Calculated properties

According to r2SCAN+rVV10, Hf2 O9 Rb1 Y3 [P2_1/m] has a cell volume per atom of 14 Å3/atom.
At the r2SCAN+D4 level, Ge1 S8 Se7 W8 [P3m1] (remark: the magnetic order is undecided) shows a net magnetic moment μ of 0.0 μB per atom.
At the HSE06+D3 level, Li2SrBiI [R-3m] shows a cell volume per atom of 28 Å3/atom.
According to r²SCAN, N6 Sm5 Zr1 [P6_3/mmc] has a bulk modulus B of 171 GPa.
According to HSE06, as a correction to r2SCAN+rVV10, a (001)-oriented surface of Bi2 Li2 Rb1 S3 Sb1 Se3 [C2/m] has a HSE06 ionization potential of the most stable surface of 2.32 eV and a depth of the HSE06 conduction band minimum below the vacuum level of 0.56 eV.
According to r²SCAN, Gd2GaHf3N3 [C2/m] has a rigidity modulus of 108 GPa and an elastic modulus of 265 GPa.
According to r²SCAN, Bi4 O12 Si2 Ti1 [I-42d] has a ρ of 6.54 g cm⁻³, an energy above the convex hull of competing phases of 24 meV per atom and a cohesive energy of the solid of 5.20 eV/atom.
At the r²SCAN level, Ba7 O21 Ta6 [R-3m] shows a ρ of 8.21 g cm⁻³, an energy above the convex hull of competing phases of 10 meV per atom, a cohesive energy of the solid of 6.84 eV/atom and a density of states at the Fermi level of 0.11 per eV per atom.
At the r²SCAN level, the (001) surface of CaPtSn2 [Immm] shows an electron work function of 3.0 eV.
At the GGA-PBEsol level, rock-salt HfC [Fm-3m] shows a formation enthalpy of -1.0 eV/atom. Measurements on it find a formation enthalpy of -225.9 kJ/mol, or -1.171 eV/atom (cubic, 298 K).
According to r²SCAN, K2CuVSe4 [Fddd] has a cell volume per atom of 28 Å3/atom. When it is measured, the volume is 27.39 Å³/atom (293 K, diffraction).
At the r2SCAN (on a learned potential's structures, which DFT didn't relax again where its forces were small, with any size correction from that potential's own relaxations) level, Mg3 O6 W1 [Ia-3] (ion: O, by: vacancy, directions: 1) shows an activation energy for oxygen migration by the vacancy mechanism along the most favourable path of 1.25 eV.
At the r2SCAN+U level, a (112)-oriented surface of Al1 Ir1 O8 V2 [C2/m] (on: cation) shows a CO adsorption energy at a metal or metalloid cation site of -2.70 eV.
According to r²SCAN, Cd1 Cu1 Ge1 Li1 S4 [Pna2_1] has a bulk modulus B of 55 GPa.
According to HSE06 with spin-orbit coupling where it matters, at 300 K, MgCdBe2Te4 [Pc] (carriers: holes) has a HSE06 density-of-states hole mass mdh of 0.52 mₑ.
At the r²SCAN level, a (210)-oriented surface of Hf1 Si4 Ti3 [Pm] shows a specific surface energy of 1.6 J m⁻².
According to r²SCAN, Pr4NiSb4 [P-4m2] has a ρ of 6.78 g cm⁻³ and a density of states at the Fermi level of 0.163 per eV per atom.
According to DD-RSH-CAM with spin-orbit coupling, Ca2 O8 Te1 W1 [P2/c] has a theoretical band gap of 6.3 eV.
At the GGA-PBEsol level, Ni12 Sb1 Si3 [Im-3m] shows a ρ of 8.68 g cm⁻³, an energy above the convex hull of competing phases of 17 meV per atom and a density of states at the Fermi level of 0.26 per eV per atom.
According to r²SCAN, Zr5RuSb3 [P63/mcm] has a rigidity modulus of 40 GPa and an elastic modulus of 109 GPa.
According to a fit to the RPA's screening (on r2SCAN's bands), K3 O1 Sb1 [P1] has a screening parameter of 1.06 Å⁻¹.
According to r²SCAN, C1 Si1 [P6_3] (remark: no self-trapped carrier was found) has a STH binding energy of 0.00 eV.
According to r2SCAN+rVV10, Ag1 F7 Hf1 [P2_1] has a rigidity modulus of 38 GPa and an elastic modulus of 93 GPa.
According to r2SCAN+rVV10, Hg23 Mg8 Se32 Tc1 [P-42m] has a cell volume per atom of 28 Å3/atom.
At the a fit to the RPA's screening (on r2SCAN's bands) level, Cd3 I5 [C2/m] shows a screening parameter of 1.16 Å⁻¹.
At the r²SCAN level, Na11 Nb4 O16 [C2/m] (remark: the magnetic order is undecided) shows a net magnetic moment μ of 0.0 μB per atom.
According to r2SCAN+U, of the electrons alone, at long wavelengths, Ba1 Mo1 O4 [Pna2_1] has a birefringence Δn of 0.028 and a refractive index of 1.805.
At the r²SCAN level, a (010)-oriented surface of La1 O4 Ta1 [P2/c] shows a CBM depth below vacuum (semi-local functional) of 2.73 eV and a depth of the valence band maximum below the vacuum level in semilocal DFT of 7.16 eV.
At the LDA level, Al1 Be1 Ga4 Ir6 [P4mm] shows a bulk modulus B of 267 GPa.
At the r2SCAN+rVV10 level, B3 O6 Y1 [Pbcn] shows a ρ of 3.75 g cm⁻³, an energy above the convex hull of competing phases of 4 meV per atom and a cohesive energy of the solid of 7.05 eV/atom.
At the r²SCAN level, Li7Sr8Mg3Ga8Al14N31 [P1] shows a ρ of 4.26 g cm⁻³ and a cohesive energy of the solid of 4.65 eV/atom.
According to r2SCAN+U, Li1 Mg2 Ni1 O4 [Cmce] (remark: the magnetic order is undecided) has a highest magnetic moment on any atom of 1.14 Bohr magnetons, a volume magnetization μ0M of 0.00 T and an energy by which FM order is favored over the best competing order of 0.0 meV per magnetic atom.